When a (110)-oriented surface of tetragonal Be(OH)₂ (beryllium dihydroxide) (P4̄m2) is calculated with r²SCAN+rVV10 (remark: perhaps lowered by a distortion), the surface formation energy is 0.50 J/m².
We ran r²SCAN+rVV10 on rock-salt AgCl (Fm-3m) and found that its net spin moment is 0.00 μ_B/atom.
When calcium metaborate(I) is calculated with DD-r²SCANH, the E_g^dir − E_g (DD-r2SCANH) is 0.11 eV.
We ran r2SCAN on a (100)-oriented surface of tetragonal Ni₂Pr₂Li (P4/mbm) (NM calculation) (remark: perhaps lowered by a distortion) and found that its surface formation energy is 0.93 J/m².
We ran r2SCAN on a (0001)-oriented surface of hexagonal Tl₄CdPt₃Rb₂ (P6/mmm) and found that its work function φ is 1.39 eV.
We ran HSE (32% exact exchange) on C-doped Al₄₅In₃N₄₈ under +2% strain and found that its energy relative to the unstrained binaries is 48 meV per cation.
When orthorhombic K₃VO₄ (tripotassium orthovanadate) (Pnma) is calculated with r2SCAN, the density ρ is 2.66 g/cc, the formation energy with respect to competing phases is -148 meV per atom and the cohesive energy is 4.70 eV/atom.
When Ba2ZnGe2S7 (P-421m) is calculated with r2SCAN, the formation energy per atom is -1.26 eV/atom.
We ran VASP (PBEsol) on a solid solution of 40 mol% GaP in GaAs, Be-doped at a level of 10^18.7 cm⁻³, after growth at 600 °C with anion share 0.7 (remark: in holes, at the solubility limit) and found that its common logarithm of the doping limit per cubic centimetre is 20.24.
When cubic WN (tungsten mononitride) (Pm3̄m) is calculated with r2SCAN, the B_0 is 374 GPa. Experiment gives WN (P-6m2) a bulk modulus of 342 GPa (powder, hydrostatic volume compression).
We ran r2SCAN on tetragonal Pt₃ThB (P4mm) and found that its formation energy per atom is -1.00 eV/atom.
We ran r2SCAN on tetragonal InOCl (indium oxide chloride) (P4/nmm) and found that its density ρ is 3.86 g/cc, its formation energy with respect to competing phases is 127 meV per atom and its cohesive energy is 3.71 eV/atom. Experimentally, InOCl (Pmmn) has a density of 4.64 g/cm³.
When rhombohedral IrBO₃ (R3̄c) is calculated with r2SCAN, the net spin moment is 0.00 μ_B/atom.
When the Ba impurity in a 20 nm Ga₂₃In₁₃N₃₆ layer is calculated with HSE06 configuration-coordinate curves, the electron capture barrier ΔE_b is 0.0953 eV.
We ran HSE06 on NaH (Fm-3m) and found that its calculated band-gap energy is 4.85 eV.
When hexagonal Pb₃Pt (P6₃/mcm) is calculated with r2SCAN, the net spin moment is 0.00 μ_B/atom.
We ran VASP (r²SCAN) on GaAs subjected to −0.31% strain with Ge impurities at a density of 1×10¹³ cm⁻³ (remark: the next with an even envelope) and found that its energy splitting to the next level is 11.8 meV.
When ZrO2: monoclinic ZrO2 with 1 C and 1 Y added, and 1 Zr removed, in charge state −1, structure 4bb153 is calculated with our DFT code (PBEsol), the relative energy (starting structure = 0) is 0.40 eV.
When Ba3Gd2Y2O9 (R3) is calculated with r2SCAN, the average volume per atom is 17.3 Å³/atom.
We ran HSE (25% exact exchange in Si, 33% in Ge) defect energies with mass action on Si with 40% Ge, doped with 10^20 cm⁻³ B, grown at 750 °C and found that its common logarithm of the number of holes per cubic centimeter is 19.99 and its dopant supersaturation is 0.683 eV.
We ran HSE (33% exact exchange) defect energies in mass action on SnO:Li ([Li] = 10^19.6 cm⁻³, growth temperature 700 °C, anion share 1) and found that its common logarithm of the number of holes per cubic centimeter is 19.47, its base-10 logarithm of the compensating charge per cubic centimeter is 15.15 and its dopant supersaturation is -0.0432 eV.
We ran r²SCAN+rVV10 on a (100)-oriented surface of tetragonal PbLa₄ (I4/m) and found that its work function φ is 2.74 eV.
We ran r2SCAN on the P_S defect in monoclinic AlInS₃ (Cc) and found that its full width at half maximum of the defect emission at room temperature is 0.43 eV and its Huang–Rhys parameter S of the defect center is 22.9.
We ran HSE06 on rhombohedral Na₂SiTeO₆ (R3) and found that its calculated band-gap energy is 5.26 eV.
We ran PBE on a (101̄2)-oriented surface of MgZn2-type Os₂Ce and found that its work function φ is 3.30 eV.
When the P_S defect in rhombohedral AcRbS₂ (R3̄m) is calculated with r2SCAN, the RT luminescence bandwidth is 0.44 eV and the Huang–Rhys parameter S of the defect center is 29.1.
We ran r2SCAN on rhombohedral MoW₄C₅ (R3̄m) and found that its average volume per atom is 10.4 Å³/atom.
When the NV⁻ center with three Sn atoms at back sites in 3C-SiC with 3.9% ¹³C and 0.5% ²⁹Si under (−2, −2, −2)% strain is calculated with r²SCAN hyperfine tensors in a cluster-correlation expansion (single nuclei), the T_2* is 0.794 µs.
When a (0001)-oriented surface of hexagonal ZnSrSi (P6₃/mmc) is calculated with RPBE, the RPBE-calculated nitrogen adsorption energy ΔE_N* is -0.22 eV.
We ran r²SCAN+rVV10 on a (100)-oriented surface of monoclinic AlAcN₂ (P2₁/c) and found that its E_vac − E_VBM is 3.01 eV.
When GeI2 (R-3m) is calculated with r²SCAN+rVV10, the net spin moment is 0.00 μ_B/atom.
When Si: silicon with 1 B, 1 O and 1 H added, and 2 Si removed, structure 8b0e64 is calculated with r2SCAN, the relative energy (starting structure = 0) is -0.63 eV.